Calculated properties

We ran r²SCAN+U on FeCrWO6 in P42nm and found that its OER overpotential is 0.79 V, its free energy change from *OH to *O is 1.29 eV and its OH adsorption free energy is 1.07 eV.
When Na3Ru4O12 in No. 148 is calculated with r2SCAN, the computed bandgap energy is 0.00 eV.
We ran HSE06+D3 on Al2SbAs in No. 122 and found that its computed smallest direct gap is 1.77 eV, its computed Eg^SOC is 1.62 eV, its crystallographic density Dx is 4.17 g/cc and its formation energy with respect to competing phases is 17 meV/atom.
We ran a hybrid's calculation of manganese's light (HSE06 ΔSCF on r²SCAN+U's structure, scaled to measurement) on SrTa4O11 in P6322 and found that its Mn²⁺ emission energy is 2.38 eV.
In experiments on BN (hexagonal, P63/mmc), the formation enthalpy is -254.4 kJ/mol (298 K). We ran r²SCAN+D4 on BN in No. 165 and found that its formation enthalpy is -1.40 eV per atom.
We ran r²SCAN+rVV10 on V2Mo2O11 in C2 and found that its modulus of rigidity is 48 GPa and its modulus of elasticity in tension is 124 GPa.
When NaLi3CdGe2TeSe6 in Cc is calculated with r²SCAN+rVV10, the atomic volume is 25.9 Å3/atom.
When Ba2MgH2O2 in No. 139 is calculated with HSE06, the formation enthalpy is -1.77 eV per atom.
When SrBe4SnO7 in No. 186 (compare: mixture) is calculated with BEEF-vdW, the formation energy calculated with the BEEF-vdW functional is -2.584 eV per atom, the BEEF-vdW ensemble spread in E_form is 0.304 eV per atom, the spread in the energy relative to the mixture of competing phases is 8 meV/atom and the fraction of the ensemble in which it is lower in energy than the mixture of competing phases is 100 %.
We ran r²SCAN+U on CaCdMn11Al7Si11O44(AsO4) in No. 1 and found that its formation energy with respect to competing phases is 15 meV/atom.
We ran r2SCAN on the (20-21) facet of SrCu2Al3 in No. 191 and found that its E_vac − EF is 3.57 eV.
When HgCdIn6Ge6Sb2O28 in No. 166 (start: r²SCAN) is calculated with GW (G₀W₀@r²SCAN), the computed bandgap energy is 2.52 eV.
When SrPb2V2O8 in No. 166 is calculated with r2SCAN, the atomic volume is 14.4 Å3/atom.
As measured, TiGe (orthorhombic, Pmm2) has a density of 5.86 g/cm³. When TiGe in Pnma is calculated with PBEsol, the crystallographic density Dx is 6.41 g/cc and the Fermi-level density of states is 0.23 per eV per atom.
We ran HSE06 on calcite-type InBO3 and found that its computed smallest direct gap is 5.21 eV, its crystallographic density Dx is 5.50 g/cc and its formation energy with respect to competing phases is -81 meV/atom.
We ran r2SCAN on Ti3Tc2Ru in No. 65 and found that its atomic volume is 14.6 Å3/atom.
We ran r²SCAN+rVV10 on Mg3GeS4 in Cmmm and found that its modulus of rigidity is 52 GPa and its modulus of elasticity in tension is 129 GPa.
When Nb2MoO8 in No. 1 is calculated with r2SCAN, the formation enthalpy is -2.58 eV per atom.
We ran r²SCAN+rVV10 on SnGe3(SeO3)8 in No. 2 and found that its crystallographic density Dx is 4.37 g/cc, its formation energy with respect to competing phases is 6 meV/atom and its cohesive energy (E_coh) is 4.11 eV per atom.
We ran r2SCAN on Y3Sc7O14 in No. 38 and found that its formation enthalpy is -3.72 eV per atom.
We ran r²SCANh on Cu23ZnAs7PoS32 in No. 1 and found that its magnetic moment per atom is 0.00 μ_B/atom.
We ran r²SCAN+rVV10, without spin-orbit coupling, averaged at 300 K, over all directions on LiAlS2 in No. 166 and found that its mean hole effective mass mh* is 0.88 m_e.
We ran PBEsol on Li6Tl2TiO6 in R-3 and found that its magnetic moment per atom is 0.00 μ_B/atom.
We ran r2SCAN on MoNi in No. 11 and found that its atomic volume is 12.9 Å3/atom.